Computed values

Crystal; Symmetry; Case; Theory; Remark; Result; experiment
cubic BaSnO3; Pm-3m; neutral O interstitial, 40-atom cell, from the pure elements; PBE+D3(BJ); doubtful: it includes the strain energy of another functional's geometry; E_form 1.55 eV; -
MnNbP; Pnma; (0 1 0) slab, 7.1 Å film; LDA (VWN); -; computed E_gap 0.00 eV; -
SnGe3; P-4m2; neutral Li interstitial, 32-atom cell, Sn-rich; SCAN; doubtful: it includes the strain energy of another functional's geometry; E_form -0.34 eV; -
wurtzite GaAs; P63mc; (10-10) surface, 3.5 Å film; HSE06@PBE; -; electron affinity 3.24 eV; GaAs (F-43m): electron affinity 4.07 eV (p-type)
CoFe4; I4/mmm; (0 0 1) slab, 7.0 Å film; WC; -; "average DOS within approximately ±0.2 eV of the Fermi level 1.188 states/eV per atom; spin polarisation near the Fermi level -67.61 %; largest local magnetic moment (spin contribution) 2.862 μ_B"; -
ordered PdGe0.5Si0.5; P21; -; PET-MAD-S 1.6 (machine-learned potential); -; atomic volume 15.2 Å³ per atom; -
Li2SiO3; Cmc21; -; r2SCAN meta-GGA; -; "cell length a 9.353 angstrom; unit cell dimension b 5.365 angstrom; lattice parameter c 4.664 angstrom"; a = 9.36, b = 5.395, c = 4.675 Å (diffraction, on the paper's own axes)
Mn2NiO3; P-3m1; (10-10) surface, 5.3 Å film; DFT (PBEsol); -; surface energy σ 0.88 J/m²; -
GeC; P-6m2; -; rev-vdW-DF2; -; atomic volume 15.8 Å³ per atom; -
SnC; Fm-3m; (0 0 1) slab, 7.1 Å film; DFT (PBEsol); doubtful; average DOS within approximately ±0.2 eV of the Fermi level 0.471 states/eV per atom; -
hafnon (HfSiO4); -; -; r2SCAN meta-GGA; -; atomic volume 10.7 Å³ per atom; volume 10.73 Å³/atom (diffraction)
ordered InCl0.5Br0.5; Amm2; 2D form, 2 layers; HSE06@PBE; -; computed E_gap 1.89 eV; -